{"formula": "half-Heusler HfPtSn", "xc": "HSEsol", "computed E_g [eV]": 1.26}
{"formula": "KBiSe2", "sg": "R-3m", "xc": "r2SCAN+D4", "computed E_g [eV]": 1.49, "experimental value": "optical gap = 1.09 eV (at room temperature, by diffuse reflectance, on a powder)"}
{"formula": "monazite-type strontium chromate", "case": "on the r2SCAN structure", "xc": "LC-ωPBE", "computed E_g [eV]": 9.81, "experimental value": "band gap = 2.44 eV"}
{"formula": "cubic Tm2CdS4", "sg": "Fd-3m", "xc": "PBEsol", "remark": "4f levels left out", "computed E_g [eV]": 1.01, "experimental value": "optical gap = 2.4 eV (spinel, approximate, optical absorption)"}
{"formula": "tetragonal Tl4CdI6", "sg": "P4/mnc", "xc": "HSE06", "computed E_g [eV]": 2.93, "experimental value": "band gap = 2.8 eV (direct)"}
{"formula": "zirconium nickel tin half-Heusler", "xc": "r2SCAN0", "computed E_g [eV]": 1.28, "experimental value": "band gap = 0.46 eV (activation of high-temperature resistivity)"}
{"formula": "stannite CZTSe", "xc": "r2SCANh", "computed E_g [eV]": 0.56, "experimental value": "Cu2ZnSnSe4 (kesterite, I-4): band gap = 1.0 eV (approximate value)"}
{"formula": "cubic cesium silver bismuth bromide", "case": "on the r2SCAN+rVV10 structure", "xc": "PBE0", "computed E_g [eV]": 2.68, "experimental value": "band gap = 2.05 eV (cubic double perovskite, powder, UV-Vis absorption)"}
{"formula": "Na3WO4Cl", "sg": "P4/nmm", "case": "on the r2SCAN structure", "xc": "G₀W₀@r2SCAN", "computed E_g [eV]": 7.69}
{"formula": "monoclinic K3Ta2AsSe11", "sg": "Cc", "xc": "HSE06", "computed E_g [eV]": 2.06}
{"formula": "tetragonal nickel tantalate", "sg": "P4_2/mnm", "case": "on the r2SCAN+U structure", "xc": "CAM-B3LYP", "computed E_g [eV]": 7.57}
{"formula": "alpha-boron suboxide", "xc": "rev-vdW-DF2", "computed E_g [eV]": 1.98}